DFT results

BaPd2SbBi (Pmm2) (+1.2% biaxial strain in the (001) plane) was studied in PBE, where its theoretical band gap equals 0.00 eV.

B4PAsSb2 (Pm) was studied in PBE, where its density equals 5.279 g/cm³, its mean distance to the nearest neighbour equals 2.069 Å, its lattice constant a equals 4.970 Å, its lattice constant b equals 3.518 Å, its lattice constant c equals 7.065 Å and its β of the conventional cell equals 90.06 °.

Within vdW-DF-C09, the lithium iron nitride LiFeN (P6$_3$mc) (+1.5% [0001] uniaxial strain) (remark: doubtful: the gap is so narrow that the bands may be crossed or inverted) is found to have a theoretical smallest direct gap of 0.495 eV.

Within PET-OMat-S (machine-learned potential), TaNbRh6 (P4/mmm) (remark: without LO-TO splitting) is found to have a top optical phonon of 214 cm⁻¹.

WCr2B3 (Amm2) (+1% biaxial strain in the (001) plane) was studied in PBEsol, where its lattice constant a equals 8.962 Å, its lattice constant b equals 3.038 Å, its lattice constant c equals 7.977 Å, its density equals 9.796 g/cm³, its mean distance to the nearest neighbour equals 2.000 Å and its shortest distance from B to its first shell of neighbours equals 1.757 Å.

the mercury zinc sulfide HgZn$_2$S$_3$ (P3m1) (-0.5% (0001) biaxial strain) was studied in r2SCAN, where its lattice constant a equals 3.889 Å, its lattice constant c equals 19.66 Å, its density equals 5.515 g/cm³, its mean distance to the nearest neighbour equals 2.374 Å, its shortest distance from S to its first shell of neighbours equals 2.315 Å and its longest distance from S to its first shell of neighbours equals 2.529 Å.

Within PBE, MnP-type nickel monosilicide (at 15 GPa) is found to have a density of states within about 0.2 eV of the Fermi level of 0.225 states/eV per atom.

the titanium tantalum carbide TiTaC$_2$ (R$\bar{3}$m) was studied in vdW-DF2, where its volume equals 11.4 Å³ per atom.

the copper gallium vanadium oxide Cu$_4$GaVO$_8$ (I$\bar{4}$m2) was studied in LDA (remark: doubtful: it includes the strain energy of another functional's geometry), where its energy of formation equals -1.39 eV per atom.

Within PBE+U, the manganese iron vanadium oxide Mn$_2$Fe$_2$V$_2$O$_9$ (P$\bar{3}$c1) is found to have a largest spin moment on one atom of 4.560 μB.

Within PBEsol, CuMgO2 (P-6m2) is found to have a volume of 10.8 Å³ per atom.

Within PBEsol, TaAs (tantalum monoarsenide) (P$\bar{6}$m2) is found to have a density of 12.45 g/cm³, a mean distance to the nearest neighbour of 2.606 Å, a lattice constant a of 3.374 Å, a lattice constant c of 3.461 Å and a mean distance from the As site to its 6 nearest neighbours of 2.606 Å.

Within revPBE+D3(BJ), Al$_2$TeSe (R3m) is found to have a hole mass (harmonic mean over directions) of 0.309 m_e.

Within PBEsol, the gallium indium arsenide Ga$_4$InAs$_5$ (R3m) (remark: doubtful: it includes the strain energy of another functional's geometry) is found to have an energy of formation of -0.26 eV per atom.

Within LDA, TaNbBi$_2$ intermetallic (Imm2) is found to have a lowest optical phonon at the zone centre (negative if imaginary) of 81.62 cm⁻¹.

the hafnium zirconium oxide Hf$_3$ZrO$_8$ (Cmmm) (at 5 GPa) was studied in PBE, where its volume equals 10.7 Å³ per atom.

Within PBEsol, In$_2$Ga$_4$ScAlO$_{12}$ (P1) is found to have a lattice constant a of 6.188 Å, a lattice constant b of 6.222 Å, a lattice constant c of 6.971 Å, a density of 5.728 g/cm³ and a mean distance to the nearest neighbour of 1.917 Å.

Within PBE, ZrN (zirconium(III) nitride) (P6$_3$/mmc) (+3% (0001) biaxial strain) is found to have a theoretical band gap of 0.00 eV. Experiment gives unstrained ZrN (Fm-3m) a band gap of 0 eV (a metal, no gap).

GeSi$_2$N$_4$ (P2$_1$/m) (+1% (001) biaxial strain) was studied in GFN1-xTB (tight binding), where its theoretical smallest direct gap equals 3.774 eV.

PdTe$_2$ (palladium ditelluride) (Pa$\bar{3}$) was studied in r2SCAN+SOC, where its volume equals 24.7 Å³ per atom. As measured, PdTe2 (P-3m1) has a volume of 23.90 Å³/atom (113 K, diffraction).

SiGe (P6$_3$mc) (at the lattice parameters of SiSn) was studied in PBEsol, where its theoretical band gap equals 0.00 eV. As measured, Si0.5Ge0.5 (alloy, amorphous) has an optical gap of 1.43 eV (film, hydrogenated a-Si,Ge:H, about 50 at.% Ge, magnetron sputtered, Tauc plot).

Within LDA, MgCd$_2$SSe$_2$ (Imm2) is found to have a volume of 25.8 Å³ per atom.

Within MS2, the indium gallium selenide InGaSe$_2$ (I222) (+1.5% (001) biaxial strain) is found to have a theoretical smallest direct gap of 0.190 eV.

Within MEAM (force field), 6H-SiC (P63mc) (started as P63mc) is found to have an energy relative to the R3m structure of -1.14 meV/atom.

Within HSE06@PBE, Li$_2$ClI (R$\bar{3}$m) (biaxially strained by -3.6% in the (10$\bar{1}$0) plane, cell otherwise fixed) is found to have a theoretical band gap of 4.15 eV.

the tantalum vanadium niobium silicide TaV$_2$NbSi$_4$ (Pmmm) (at 12 GPa) was studied in r2SCAN, where its density of states within about 0.2 eV of the Fermi level equals 0.578 states/eV per atom.

WZrS$_2$Te$_2$ (P$\bar{6}$m2) was studied in rVV10, where its density equals 7.040 g/cm³, its mean distance to the nearest neighbour equals 2.726 Å, its lattice constant a equals 3.376 Å, its lattice constant c equals 14.20 Å and its mean distance from the Zr site to its 6 nearest neighbours equals 2.973 Å.

the titanium ruthenium oxide TiRuO$_4$ (Cmmm) was studied in PBEsol, where its density of states within about 0.2 eV of the Fermi level equals 0.690 states/eV per atom.

Within LDA, the niobium molybdenum oxide NbMoO$_5$ (I4mm) (remark: doubtful: it includes the strain energy of another functional's geometry) is found to have an energy of formation of -2.40 eV per atom.

the yttrium scandium tantalum oxide YScTa$_2$O$_8$ (P2) (-1.6% [010] uniaxial strain) was studied in PBE, where its theoretical smallest direct gap equals 4.292 eV.

Within HSE06@PBE, Mg$_2$SnSiN$_4$ (Ama2) is found to have a theoretical band gap of 2.17 eV.

cubic LaAlO3 (Pm-3m) (+0.75% shear strain between [110] and [001]) was studied in PBE, where its theoretical band gap equals 3.47 eV. When unstrained LaAlO3 (R-3c) is measured, the band gap is 5.6 eV (single crystal, optical measurement).